Relaxed structures from a DFT study of interstitial Pt in PbZrO3 (Pbam)

They can include metastable forms and reference structures, such as a clean host or a free molecule. Learned potentials proposed many of the starting structures, and made any amorphous part.

A periodic cell (O48Pb16PtZr16, charge -3, net moment 1 μB), relaxed in HSE06 with forces of up to 0.10 eV/Å left:
81
Lattice="-5.9157 0 8.2202 5.9157 0 8.2202 0 11.8259 0" pbc="T T T"
O -0.016 11.814 1.723
Zr 1.425 4.475 2.024
Zr -1.445 7.358 2.022
O 0.217 2.816 2.055
O -0.219 8.997 2.073
O -0.02 5.899 2.228
O -1.114 1.395 4.118
Pb 1.282 1.745 4.098
O 1.681 4.122 4.104
Pb -1.815 4.566 4.13
Pb 1.823 7.291 4.132
O -1.704 7.703 4.098
Pb -1.281 10.071 4.097
O 1.195 10.422 4.107
O -2.914 5.868 5.825
O -0.022 5.909 5.925
O 2.892 5.955 5.851
O 0.198 2.827 6.149
O -0.217 8.998 6.112
Zr -1.522 1.433 6.16
Zr 4.381 1.49 6.151
O -2.822 3.044 6.188
Zr 1.416 4.488 6.193
Zr -1.444 7.351 6.183
O 2.773 8.746 6.219
Zr 1.524 10.383 6.155
O -2.971 11.816 6.212
O 2.93 0.022 6.284
O 3.147 3.168 6.335
O -3.188 8.665 6.32
O -0.014 11.809 6.512
Pb -4.788 1.508 8.187
Pb 1.159 1.474 8.185
O -1.376 1.747 8.219
Pb 4.161 4.118 8.22
O -4.172 4.538 8.227
O 1.683 4.573 8.215
O -1.683 7.28 8.211
O 4.197 7.28 8.218
Pb -4.178 7.74 8.197
Pb 1.76 7.729 8.218
O 1.306 10.027 8.227
O -4.588 10.073 8.21
Pb 4.796 10.348 8.21
Pb -1.147 10.364 8.163
O 4.518 1.731 8.257
Pb -1.765 4.067 8.255
O 0.009 11.819 9.564
O -2.694 3.152 10.149
O 2.692 8.67 10.105
O 2.88 0.03 10.238
O 0.228 2.822 10.241
O 3.164 3.13 10.184
Zr 1.42 4.506 10.248
Zr -1.445 7.308 10.246
O -3.179 8.708 10.176
O -2.889 11.779 10.227
Zr 4.384 1.434 10.302
O -0.01 5.913 10.305
Zr -4.389 10.394 10.278
Zr -1.399 1.394 10.37
O -0.268 9.026 10.366
Zr 1.412 10.405 10.383
O -3.006 5.938 10.591
O 2.987 5.886 10.619
Pb 1.836 1.844 12.233
Pb -1.719 9.961 12.22
O -1.945 1.898 12.339
O 1.56 4.209 12.334
Pb -1.828 4.264 12.281
O -1.625 7.542 12.329
Pb 1.808 7.533 12.306
O 2.004 9.877 12.312
Pt -0.064 0.129 12.584
Zr 1.469 10.372 14.265
Zr 1.4 4.491 14.407
O 0.005 5.925 14.367
Zr -1.419 7.325 14.395
O -0.191 8.973 14.384
O 0.125 2.905 14.562
O -0.01 0.011 14.992

A periodic cell (O48Pb16PtZr16, charge -4), relaxed in HSE06:
81
Lattice="-5.9157 0 8.2202 5.9157 0 8.2202 0 11.8259 0" pbc="T T T"
O 0.002 0.002 1.72
O 0.193 2.84 1.965
Zr 1.428 4.475 2.018
Zr -1.453 7.348 2.018
O -0.239 9.002 2.034
O -0.005 5.918 2.24
O -0.936 1.402 4.116
Pb 1.377 1.711 4.128
O 1.649 4.089 4.105
Pb -1.828 4.545 4.133
Pb 1.837 7.314 4.099
O -1.682 7.715 4.103
Pb -1.331 10.087 4.102
O 1.042 10.419 4.11
O -2.932 5.878 5.774
O 2.917 5.931 5.782
O -0.028 5.903 5.948
O -2.98 -0.001 6.136
Zr -1.52 1.436 6.118
Zr 1.524 10.369 6.132
O 0.208 2.83 6.233
O -2.791 3.09 6.223
Zr 1.424 4.49 6.2
Zr -1.455 7.355 6.195
O 2.739 8.704 6.243
O -0.229 8.996 6.172
O 2.958 11.818 6.182
O 3.157 3.142 6.314
O -3.196 8.677 6.318
O 0.002 11.822 6.508
Pb 1.183 1.458 8.159
O -1.458 1.688 8.19
Pb 4.19 4.069 8.198
O -4.162 4.607 8.226
O 1.722 4.617 8.21
O -1.725 7.237 8.213
O 4.17 7.243 8.22
Pb 1.733 7.743 8.243
Pb -4.204 7.753 8.174
O -4.549 10.105 8.228
O 1.35 10.079 8.213
Pb -1.135 10.382 8.167
Pb -4.752 1.458 8.278
O 4.438 1.676 8.26
Pb -1.736 4.049 8.254
Pb 4.79 10.387 8.269
O 0.017 0.015 9.586
O 0.153 2.886 10.079
O -2.742 3.131 10.131
O 2.692 8.668 10.116
O 3.144 3.127 10.173
Zr 1.415 4.484 10.245
Zr -1.436 7.33 10.249
O -3.212 8.665 10.166
O -0.253 9.015 10.231
Zr -1.405 1.425 10.345
Zr 4.378 1.451 10.34
O 0.009 5.934 10.315
Zr -4.384 10.367 10.31
O -2.91 11.784 10.265
O 2.915 11.824 10.291
Zr 1.401 10.403 10.405
O -2.985 5.919 10.661
O 2.986 5.883 10.665
Pb 1.936 1.784 12.312
O -1.923 1.904 12.331
O 1.53 4.144 12.332
Pb -1.829 4.3 12.324
Pb 1.801 7.5 12.313
O -1.579 7.609 12.328
O 1.978 9.844 12.322
Pb -1.796 10.069 12.276
Pt -0.046 0.16 12.433
Zr 1.418 10.391 14.249
Zr -1.452 1.457 14.347
O -0.002 5.924 14.346
Zr 1.401 4.482 14.416
Zr -1.428 7.343 14.397
O -0.196 8.974 14.47
O 0.117 2.916 14.639
O 0.006 0.017 15.042

A periodic cell (O48Pb16PtZr16, charge +5, net moment 1 μB), relaxed in DD-RSH-CAM:
81
Lattice="-5.9157 0 8.2202 5.9157 0 8.2202 0 11.8259 0" pbc="T T T"
O -0.203 9.066 1.938
O 0.243 2.782 1.978
Zr 1.434 4.496 2.04
Zr -1.383 7.361 2.083
O 0.041 5.927 2.225
O 0.028 0.087 2.553
Pt 2.957 0.006 4.108
Pb 0.808 1.728 4.106
O -1.346 1.898 4.109
O 1.644 3.828 4.109
Pb -1.869 4.455 4.107
Pb 1.831 7.464 4.115
O -1.691 7.633 4.109
O 1.688 10.253 4.107
Pb -1.234 10.471 4.108
O 2.957 5.92 5.649
O 0.028 0.087 5.665
O -2.96 0.007 5.919
O -2.958 5.919 5.975
O 0.045 5.931 5.99
O 2.955 0.007 6.126
Zr -1.382 7.362 6.134
Zr -1.586 1.465 6.196
Zr 4.464 1.541 6.245
O 0.24 2.785 6.241
Zr 1.435 4.495 6.177
Zr 1.447 10.3 6.245
Zr -4.334 10.376 6.197
O -0.204 9.066 6.277
O -2.778 3.077 6.379
O 2.722 8.748 6.447
O -3.144 8.761 6.38
O 3.185 3.089 6.452
Pb 1.237 1.658 8.093
Pb -1.84 4.357 8.12
Pb -4.079 7.485 8.122
Pb 4.673 10.179 8.097
O -1.151 1.206 8.185
O -4.206 4.611 8.237
O 1.71 4.616 8.2
O -1.713 7.227 8.236
O 4.202 7.231 8.2
O -4.77 10.633 8.184
O 4.766 1.207 8.254
Pb -4.678 1.662 8.341
Pb 4.075 4.357 8.315
Pb 1.836 7.483 8.318
Pb -1.242 10.182 8.345
O 1.147 10.632 8.252
O -2.728 3.091 9.99
O -3.189 8.752 9.985
O 3.14 3.08 10.057
O 2.773 8.764 10.058
Zr -1.451 1.54 10.192
Zr 4.33 1.465 10.24
O 0.199 2.777 10.156
O -0.245 9.057 10.199
Zr -4.468 10.3 10.192
Zr 1.582 10.377 10.241
O -2.958 0.006 10.311
Zr 1.378 4.48 10.303
Zr -1.44 7.345 10.261
O -0.048 5.911 10.447
O 2.957 0.007 10.518
O 2.954 5.923 10.462
O -2.961 5.92 10.787
O -0.03 11.756 10.772
Pb 1.229 1.367 12.331
O -1.691 1.588 12.329
O 1.687 4.209 12.328
Pb -1.836 4.377 12.324
Pb 1.866 7.386 12.329
O -1.649 8.012 12.328
O 1.342 9.945 12.329
Pb -0.812 10.11 12.329
O -0.03 11.756 13.884
O -0.045 5.914 14.213
Zr 1.379 4.48 14.354
Zr -1.439 7.345 14.396
O 0.198 2.776 14.5
O -0.248 9.061 14.457

A periodic cell (O48Pb16PtZr16, charge +4), relaxed in DD-RSH-CAM:
81
Lattice="-5.9157 0 8.2202 5.9157 0 8.2202 0 11.8259 0" pbc="T T T"
O -0.184 9.013 1.892
O 0.28 2.756 1.989
Zr 1.437 4.503 2.038
Zr -1.389 7.352 2.083
O 0.022 5.909 2.201
O -0.04 11.802 2.444
Pt 2.954 0.01 4.108
O -1.253 1.849 4.109
Pb 0.923 1.784 4.11
O 1.654 3.949 4.108
Pb -1.88 4.437 4.109
Pb 1.857 7.46 4.115
O -1.679 7.633 4.109
O 1.664 10.272 4.108
Pb -1.238 10.494 4.104
O 2.957 5.92 5.686
O -0.041 11.801 5.776
O -2.963 0.009 5.869
O -2.959 5.92 5.946
O 0.025 5.912 6.013
O 2.956 0.007 6.127
Zr -1.389 7.353 6.135
Zr -1.554 1.433 6.177
O 0.28 2.758 6.229
Zr 1.438 4.503 6.178
Zr -4.369 10.405 6.178
Zr 4.488 1.531 6.251
O -2.761 3.068 6.35
O -0.183 9.011 6.328
Zr 1.423 10.31 6.25
O 3.187 3.095 6.427
O 2.722 8.744 6.423
O -3.159 8.773 6.353
Pb 1.235 1.663 8.128
Pb -1.839 4.324 8.131
Pb -4.08 7.517 8.131
Pb 4.673 10.172 8.13
O -1.169 1.242 8.176
O -4.185 4.604 8.23
O 1.732 4.613 8.207
O -1.735 7.232 8.23
O 4.181 7.239 8.208
O -4.754 10.598 8.176
O 4.748 1.243 8.261
Pb -4.677 1.668 8.307
Pb 4.077 4.324 8.305
Pb 1.835 7.515 8.308
Pb -1.241 10.175 8.309
O 1.164 10.597 8.26
O -2.727 3.097 10.012
O -3.19 8.747 10.01
O 0.177 2.833 10.104
O 3.155 3.07 10.085
O 2.756 8.773 10.088
Zr -1.427 1.53 10.186
O -0.285 9.084 10.21
Zr -4.492 10.31 10.186
O -2.959 0.008 10.31
Zr 4.364 1.435 10.259
Zr 1.385 4.488 10.301
Zr -1.443 7.337 10.259
Zr 1.549 10.408 10.26
O -0.028 5.931 10.422
O 2.955 5.923 10.491
O 2.959 0.005 10.568
O 0.039 0.043 10.659
O -2.96 5.92 10.751
Pb 1.234 1.343 12.335
O -1.667 1.57 12.329
O 1.675 4.21 12.328
Pb -1.862 4.379 12.325
Pb 1.876 7.402 12.326
O -1.658 7.89 12.329
O 1.249 9.995 12.328
Pb -0.927 10.052 12.324
O 0.038 0.043 13.996
O -0.025 5.933 14.237
Zr 1.385 4.489 14.355
Zr -1.441 7.338 14.399
O -0.285 9.085 14.448
O 0.178 2.83 14.547

A periodic cell (O48Pb16PtZr16, charge +3, net moment 1 μB), relaxed in DD-RSH-CAM:
81
Lattice="-5.9157 0 8.2202 5.9157 0 8.2202 0 11.8259 0" pbc="T T T"
O 0.099 0.107 1.986
O 0.125 2.923 1.974
Zr -1.401 7.354 2.025
O -0.26 9.074 2.044
Zr 1.428 4.582 2.052
O -0.023 5.927 2.125
Pb -1.787 4.289 3.929
O -1.313 1.669 4.137
O 1.653 4.27 4.115
O -1.636 7.682 4.102
Pb -1.144 10.048 4.13
O 1.235 10.171 4.096
Pb 1.872 7.433 4.231
Pb 1.208 1.606 4.705
O 3.003 5.913 5.887
O 2.873 0.042 6.033
O 0.068 0.096 6.104
Zr 4.342 1.381 6.136
O 3.137 3.068 6.084
O -2.863 5.839 6.102
O 0.091 6.018 6.123
Zr -1.421 7.327 6.135
Zr -4.393 10.282 6.118
Zr 1.517 10.343 6.141
Zr -1.556 1.382 6.151
O 0.191 2.871 6.222
Zr 1.425 4.565 6.181
O 2.723 8.701 6.167
O -0.237 9.055 6.179
O -3.089 0.072 6.283
O -3.138 8.742 6.258
O -2.891 2.955 6.378
Pb -4.561 1.503 7.486
Pb -1.902 4.197 8.098
Pb 4.827 10.21 8.137
O -1.238 1.624 8.217
O 4.426 1.684 8.199
Pb 4.193 4.02 8.204
O 1.759 4.349 8.218
O -4.203 4.513 8.216
O -1.652 7.503 8.219
O 4.211 7.515 8.212
Pb -4.038 7.604 8.175
Pb 1.798 7.708 8.217
O -4.675 10.118 8.215
O 1.3 10.134 8.21
Pb 1.118 1.663 8.297
Pb -1.139 10.045 8.274
O -2.988 0.005 10.242
O 0.035 0.011 10.171
Pt -4.366 1.505 10.18
O 0.239 2.823 10.249
O -2.911 2.941 10.196
Zr 1.45 4.534 10.24
O -3.12 8.739 10.193
O 2.974 0.004 10.297
Zr -1.437 1.392 10.273
Zr 4.363 1.42 10.277
O 3.207 3.137 10.29
Zr -1.409 7.286 10.274
O 2.694 8.687 10.26
O -0.228 9.024 10.255
Zr -4.403 10.245 10.277
Zr 1.557 10.427 10.279
O -2.9 5.883 10.444
O 0.125 6.009 10.353
O 2.989 5.926 10.553
Pb 1.827 7.463 12.086
Pb 1.169 1.809 12.205
Pb -1.154 10.027 12.241
O -1.225 1.609 12.31
O 1.687 4.181 12.331
O -1.625 7.679 12.324
O 1.245 10.207 12.317
Pb -1.897 4.315 12.453
O 0 5.938 14.309
O 0.202 2.843 14.403
Zr 1.433 4.587 14.365
Zr -1.4 7.344 14.395
O -0.25 9.065 14.396
O 0.031 0.054 14.59

A periodic cell (O48Pb16PtZr16, charge +2), relaxed in DD-RSH-CAM:
81
Lattice="-5.9157 0 8.2202 5.9157 0 8.2202 0 11.8259 0" pbc="T T T"
O 0.087 0.092 2.013
O 0.102 2.936 2
Zr 1.439 4.558 2.048
Zr -1.393 7.339 2.025
O -0.251 9.066 2.042
O -0.003 5.932 2.101
Pb -1.766 4.194 3.971
O -1.381 1.693 4.119
O 1.641 4.28 4.127
O -1.634 7.68 4.098
Pb -1.136 10.06 4.133
O 1.242 10.171 4.105
Pb 1.875 7.416 4.207
Pb 1.381 1.641 4.781
O 3.012 5.899 5.888
Zr -1.521 1.376 6.121
O 3.102 3.038 6.096
O -2.871 5.848 6.117
O 0.09 6.036 6.138
Zr -1.435 7.33 6.134
Zr -4.374 10.306 6.106
Zr 1.524 10.344 6.148
O 2.934 11.81 6.096
O -3.008 0.007 6.201
O 0.061 0.072 6.173
Zr 4.392 1.367 6.153
Zr 1.404 4.567 6.195
O -3.153 8.727 6.248
O 2.717 8.686 6.181
O -0.25 9.056 6.181
O 0.127 2.932 6.252
O -2.847 2.997 6.296
Pb -4.506 1.529 7.493
Pb -1.875 4.181 8.038
Pb 4.827 10.2 8.117
O -1.292 1.64 8.22
O 4.465 1.681 8.197
Pb 4.191 4.015 8.227
O 1.758 4.369 8.223
O -4.21 4.456 8.205
O -1.663 7.509 8.219
O 4.217 7.51 8.214
Pb -4.048 7.614 8.166
Pb 1.805 7.695 8.231
O -4.665 10.138 8.204
Pb -1.141 10.066 8.247
O 1.292 10.123 8.214
Pb 1.082 1.664 8.333
O 0.034 0.032 10.145
Pt -4.38 1.509 10.249
O 0.224 2.833 10.249
O -2.916 2.954 10.24
Zr 1.453 4.547 10.246
O -3.135 8.74 10.193
O 2.963 0.01 10.273
Zr -1.476 1.402 10.274
Zr 4.378 1.411 10.278
O 3.196 3.132 10.258
Zr -1.418 7.298 10.268
O 2.698 8.701 10.255
O -0.235 9.029 10.254
Zr -4.409 10.258 10.277
Zr 1.548 10.427 10.273
O -2.991 11.823 10.269
O 0.11 6.013 10.352
O -2.92 5.904 10.456
O 2.976 5.946 10.514
Pb 1.835 7.474 12.085
Pb 1.148 1.819 12.216
O -1.26 1.594 12.305
O 1.695 4.191 12.318
O -1.634 7.68 12.325
Pb -1.157 10.038 12.259
O 1.241 10.192 12.305
Pb -1.894 4.308 12.481
O 0.149 2.89 14.339
O 0.012 5.956 14.302
Zr 1.422 4.576 14.357
Zr -1.405 7.344 14.397
O -0.25 9.055 14.395
O 0.027 0.017 14.509

A periodic cell (O48Pb16PtZr16, charge +1, net moment 1 μB), relaxed in DD-RSH-CAM:
81
Lattice="-5.9157 0 8.2202 5.9157 0 8.2202 0 11.8259 0" pbc="T T T"
O -0.222 8.992 1.783
O 0.238 2.815 1.949
Zr 1.423 4.53 2.039
Zr -1.423 7.368 2.055
Zr 1.443 10.339 2.064
O 0.004 5.939 2.154
O -0.057 11.784 2.332
O -1.333 1.776 4.109
Pb 0.949 1.845 4.107
O 1.637 4.137 4.108
Pb -1.899 4.422 4.1
Pb 1.814 7.475 4.114
O -1.641 7.716 4.109
O 1.084 9.838 4.108
Pb -1.172 10.373 4.11
O -2.952 5.913 5.832
O 2.968 5.909 5.876
O -0.057 11.784 5.887
O -2.953 0.001 6.088
O 2.96 0.003 6.142
O 0.01 5.943 6.063
Zr -1.559 1.436 6.186
Zr 1.425 4.527 6.178
Zr -1.42 7.367 6.164
Zr 1.443 10.34 6.153
Zr -4.362 10.408 6.186
O 0.235 2.817 6.27
O 3.19 3.101 6.326
O -3.174 8.74 6.344
O 2.707 8.724 6.305
O -2.763 3.085 6.363
O -0.224 8.994 6.432
O -1.187 1.322 8.217
O 4.73 1.322 8.221
Pb 1.17 1.628 8.178
Pb -1.816 4.279 8.227
Pb 4.1 4.279 8.208
O -4.143 4.637 8.225
O 1.774 4.638 8.212
O -1.781 7.219 8.225
O 4.135 7.219 8.211
Pb -4.11 7.562 8.227
Pb 1.806 7.562 8.212
Pb 4.741 10.216 8.183
O -4.73 10.504 8.218
O 1.186 10.504 8.218
Pb -4.744 1.631 8.255
Pb -1.173 10.219 8.256
O 0.209 2.858 9.995
O -2.722 3.104 10.114
O 3.158 3.089 10.078
O -3.205 8.728 10.13
O 2.747 8.744 10.088
O -0.246 9.031 10.172
O -2.956 0.005 10.295
O 2.962 0 10.349
Zr 4.357 1.434 10.251
Zr -1.447 1.504 10.281
Zr 1.416 4.476 10.273
Zr -1.43 7.314 10.258
Zr 1.554 10.406 10.251
O -0.003 5.91 10.372
O 0.066 0.066 10.545
O -2.952 5.912 10.561
O 2.962 5.915 10.605
Pt -2.954 0.006 12.329
Pb 1.164 1.46 12.328
O -1.092 1.996 12.329
O 1.64 4.125 12.328
Pb -1.826 4.387 12.323
Pb 1.892 7.436 12.336
O -1.634 7.702 12.329
Pb -0.956 9.983 12.329
O 1.327 10.063 12.328
O 0.066 0.066 14.109
O 0.003 5.915 14.284
Zr -1.447 1.505 14.376
Zr 1.418 4.475 14.382
Zr -1.429 7.311 14.4
O -0.248 9.032 14.482
O 0.207 2.859 14.663

A periodic cell (O48Pb16PtZr16), relaxed in DD-RSH-CAM:
81
Lattice="-5.9157 0 8.2202 5.9157 0 8.2202 0 11.8259 0" pbc="T T T"
O -0.23 9.004 1.786
O 0.187 2.861 1.89
Zr 1.405 4.536 2.038
Zr -1.43 7.378 2.049
O 0.005 5.961 2.146
Zr 1.451 10.355 2.091
O -0.048 11.813 2.343
O -1.491 1.736 4.109
Pb 0.933 1.834 4.105
O 1.654 4.232 4.107
Pb -1.906 4.411 4.1
Pb 1.833 7.481 4.115
O -1.656 7.745 4.109
O 1.033 9.801 4.108
Pb -1.2 10.373 4.109
O -2.948 5.911 5.806
O -0.048 11.812 5.876
O 2.98 5.894 5.952
O 2.961 0.001 6.137
O 0.012 5.964 6.072
Zr 1.45 10.357 6.125
Zr -1.572 1.447 6.188
Zr 1.407 4.532 6.178
Zr -1.427 7.377 6.169
Zr -4.348 10.399 6.19
O -2.95 11.823 6.167
O 0.185 2.862 6.329
O 3.171 3.084 6.307
O 2.716 8.729 6.269
O -2.775 3.09 6.391
O -3.167 8.729 6.364
O -0.231 9.005 6.429
O -1.191 1.31 8.239
O 4.725 1.31 8.2
Pb 1.15 1.625 8.179
Pb 4.095 4.28 8.17
O -4.147 4.648 8.22
O 1.768 4.645 8.217
O -1.78 7.218 8.22
O 4.136 7.215 8.217
Pb 1.805 7.566 8.182
Pb 4.763 10.223 8.185
O -4.721 10.511 8.241
O 1.195 10.511 8.194
Pb -4.765 1.627 8.255
Pb -1.82 4.278 8.264
Pb -4.11 7.565 8.258
Pb -1.152 10.225 8.255
O 0.212 2.851 9.999
O -2.741 3.089 10.133
O 3.145 3.095 10.052
O 2.754 8.735 10.066
O -0.197 8.987 10.113
Zr 4.343 1.446 10.248
O -3.196 8.733 10.166
Zr 1.567 10.397 10.248
O -2.953 0.002 10.299
Zr -1.455 1.491 10.306
Zr 1.423 4.467 10.268
Zr -1.413 7.309 10.258
O 2.965 11.824 10.27
O 0.004 5.898 10.364
O -2.942 5.901 10.485
O 0.06 0.038 10.554
O 2.965 5.913 10.631
Pt -2.953 0.006 12.328
Pb 1.185 1.459 12.328
O -1.048 2.024 12.329
O 1.657 4.097 12.328
Pb -1.852 4.407 12.322
Pb 1.9 7.452 12.338
O -1.647 7.602 12.329
Pb -0.937 9.991 12.332
O 1.483 10.102 12.328
O 0.06 0.037 14.101
O 0.011 5.902 14.292
Zr -1.456 1.492 14.351
Zr 1.426 4.465 14.388
Zr -1.412 7.306 14.4
O -0.199 8.987 14.542
O 0.21 2.852 14.66

A periodic cell (O48Pb16PtZr16, charge -1, net moment 1 μB), relaxed in DD-RSH-CAM:
81
Lattice="-5.9157 0 8.2202 5.9157 0 8.2202 0 11.8259 0" pbc="T T T"
O -0.238 8.984 1.775
O 0.196 2.855 1.903
Zr 1.409 4.533 2.035
Zr -1.438 7.371 2.04
O 0.005 5.959 2.143
Zr 1.463 10.357 2.148
O -0.07 11.785 2.3
Pt 2.958 0.008 4.108
O -1.489 1.728 4.109
Pb 0.974 1.845 4.103
O 1.638 4.247 4.108
Pb -1.905 4.399 4.102
Pb 1.821 7.454 4.114
O -1.667 7.751 4.109
O 0.913 9.713 4.107
Pb -1.253 10.332 4.108
O -2.951 5.913 5.794
O -0.073 11.78 5.923
O 2.972 5.904 5.962
O 2.961 0.003 6.138
O 0.008 5.959 6.074
Zr 1.462 10.358 6.067
O -2.951 -0.001 6.178
Zr -1.561 1.442 6.19
Zr 1.41 4.528 6.181
Zr -1.435 7.369 6.177
Zr -4.358 10.403 6.191
O 0.195 2.854 6.317
O 3.186 3.109 6.274
O 2.71 8.712 6.253
O -2.769 3.092 6.378
O -3.168 8.731 6.357
O -0.237 8.982 6.439
O -1.214 1.343 8.245
O 4.705 1.339 8.193
Pb -4.797 1.596 8.213
Pb 1.117 1.594 8.226
Pb 4.107 4.242 8.151
O -4.138 4.642 8.223
O 1.777 4.638 8.215
O -1.787 7.22 8.222
O 4.129 7.215 8.214
Pb 1.797 7.601 8.158
Pb -1.123 10.256 8.21
Pb 4.79 10.253 8.224
O -4.704 10.485 8.245
O 1.214 10.482 8.191
Pb -1.808 4.238 8.286
Pb -4.118 7.599 8.279
O 0.218 2.873 9.988
O 3.148 3.094 10.064
O 2.751 8.734 10.074
O -0.207 8.995 10.125
Zr 4.353 1.439 10.246
O -2.728 3.112 10.165
O -3.205 8.715 10.182
Zr 1.556 10.4 10.246
O -2.954 0.002 10.299
Zr 1.431 4.473 10.26
Zr -1.415 7.313 10.255
O 2.966 11.821 10.259
Zr -1.467 1.486 10.37
O 0.003 5.899 10.36
O 0.085 0.072 10.511
O -2.948 5.909 10.475
O 2.965 5.913 10.642
Pb 1.244 1.501 12.329
O -0.917 2.126 12.33
O 1.666 4.089 12.328
Pb -1.835 4.415 12.322
Pb 1.897 7.462 12.337
O -1.634 7.59 12.329
Pb -0.977 9.981 12.333
O 1.483 10.109 12.328
O 0.083 0.068 14.142
Zr -1.468 1.487 14.288
O 0.007 5.899 14.297
Zr 1.433 4.471 14.397
Zr -1.415 7.308 14.403
O -0.208 8.993 14.53
O 0.219 2.872 14.673

A periodic cell (O48Pb16PtZr16, charge -2), relaxed in DD-RSH-CAM:
81
Lattice="-5.9157 0 8.2202 5.9157 0 8.2202 0 11.8259 0" pbc="T T T"
O 0.068 0.083 1.983
O 0.186 2.899 1.987
Zr 1.402 4.572 2.033
Zr -1.433 7.388 2.009
O -0.226 8.995 2.033
O -0.032 5.941 2.111
Pb -1.153 10.026 3.996
O -1.424 1.567 4.112
Pb 1.04 1.898 4.057
O 1.679 4.251 4.105
Pb -1.88 4.438 4.101
O -1.654 7.708 4.113
Pb 1.796 7.652 4.123
O 1.103 9.97 4.107
Pt 2.958 11.821 4.356
O -2.952 5.91 5.77
O 2.976 5.883 6.029
O -0.019 5.939 6.109
Zr -1.559 1.431 6.157
O 3.191 3.09 6.185
Zr 1.407 4.548 6.173
Zr -1.434 7.379 6.21
O -3.194 8.721 6.24
O 2.705 8.706 6.18
O -0.192 8.959 6.208
Zr -4.332 10.432 6.162
Zr 1.46 10.417 6.184
O -2.954 0.011 6.275
O 0.003 0.032 6.335
O 0.191 2.886 6.261
O -2.747 3.11 6.27
O 3.014 11.768 6.594
Pb 4.785 10.298 8.007
Pb 1.068 1.634 8.19
O -1.277 1.724 8.24
O 4.616 1.71 8.22
Pb 4.136 4.093 8.157
O -4.176 4.432 8.228
O 1.749 4.441 8.215
O -1.766 7.393 8.224
O 4.143 7.392 8.218
Pb 1.757 7.743 8.165
O -4.633 10.102 8.224
O 1.345 10.091 8.232
Pb -4.783 1.643 8.251
Pb -1.77 4.042 8.289
Pb -4.178 7.8 8.285
Pb -1.209 10.304 8.379
O -2.913 11.778 9.446
O -0.064 11.758 10.097
O 2.944 0.017 10.188
O 0.278 2.822 10.201
O 3.177 3.117 10.212
Zr 1.442 4.501 10.233
Zr -1.438 7.275 10.247
O 2.733 8.723 10.243
O -3.155 8.794 10.247
O -0.212 8.962 10.231
Zr -1.65 1.286 10.341
Zr 4.353 1.434 10.273
O -2.763 3.026 10.263
O 0.01 5.9 10.325
Zr 1.569 10.406 10.275
Zr -4.298 10.557 10.299
O -2.943 5.889 10.419
O 2.963 5.911 10.662
Pb 1.213 1.833 12.197
O -1.018 1.892 12.322
O 1.639 4.125 12.329
Pb -1.851 4.263 12.305
Pb 1.895 7.438 12.341
O -1.679 7.577 12.329
Pb -1.041 9.907 12.3
O 1.367 10.291 12.336
Zr -1.484 1.44 14.346
O 0.02 5.904 14.338
Zr 1.443 4.483 14.42
Zr -1.441 7.266 14.398
O -0.245 8.982 14.448
O 0.225 2.852 14.486
O 0.001 11.795 14.62

A periodic cell (O48Pb16PtZr16, charge -3, net moment 1 μB), relaxed in DD-RSH-CAM with forces of up to 0.13 eV/Å left:
81
Lattice="-5.9157 0 8.2202 5.9157 0 8.2202 0 11.8259 0" pbc="T T T"
O -0.018 11.809 1.725
Zr 1.408 4.483 2.021
Zr -1.432 7.352 2.017
O 0.208 2.824 2.101
O -0.217 8.992 2.103
O -0.017 5.907 2.205
O -1.151 1.375 4.115
Pb 1.228 1.776 4.102
O 1.701 4.155 4.103
Pb -1.861 4.575 4.139
Pb 1.859 7.28 4.141
O -1.715 7.674 4.102
Pb -1.236 10.049 4.097
O 1.191 10.43 4.11
O -2.908 5.862 5.854
O 2.892 5.958 5.877
O -0.016 5.912 5.959
Zr -1.538 1.424 6.144
Zr 4.385 1.471 6.113
O 0.193 2.831 6.107
O -0.216 8.996 6.098
Zr 1.533 10.396 6.144
O -2.81 3.038 6.21
Zr 1.409 4.489 6.195
Zr -1.432 7.348 6.193
O 2.764 8.755 6.225
O -2.975 11.817 6.222
O 2.954 0.006 6.261
O 3.15 3.145 6.336
O -3.187 8.673 6.32
O -0.012 11.812 6.517
Pb -4.838 1.512 8.165
Pb 1.102 1.479 8.203
O 4.574 1.746 8.248
O -1.328 1.762 8.213
Pb -1.803 4.059 8.239
Pb 4.122 4.09 8.216
O -4.198 4.494 8.226
O 1.669 4.525 8.215
O -1.686 7.321 8.216
O 4.203 7.328 8.218
Pb 1.791 7.749 8.214
Pb -4.139 7.751 8.219
O 1.299 10.03 8.219
O -4.6 10.056 8.225
Pb -1.108 10.37 8.169
Pb 4.829 10.354 8.209
O 0.003 11.819 9.583
O -2.697 3.147 10.138
O 2.696 8.681 10.117
O 2.883 0.033 10.236
O 3.153 3.098 10.163
Zr 1.412 4.513 10.24
Zr -1.434 7.308 10.245
O -3.171 8.73 10.181
O -2.889 11.778 10.239
Zr 4.379 1.426 10.303
O 0.237 2.813 10.289
O -0.013 5.91 10.29
Zr -4.383 10.404 10.291
Zr -1.433 1.4 10.378
O -0.254 9.017 10.373
Zr 1.434 10.407 10.379
O -3.009 5.943 10.563
O 2.991 5.879 10.587
Pb 1.784 1.888 12.216
Pb -1.683 9.933 12.231
O -1.976 1.918 12.334
Pb -1.846 4.242 12.277
O 1.598 4.239 12.334
O -1.642 7.529 12.331
Pb 1.826 7.573 12.302
O 1.983 9.89 12.32
Pt -0.042 0.085 12.544
Zr 1.487 10.369 14.284
Zr 1.389 4.494 14.412
O 0.002 5.922 14.38
Zr -1.409 7.325 14.402
O -0.193 8.975 14.368
O 0.141 2.885 14.499
O -0.006 0 15.005
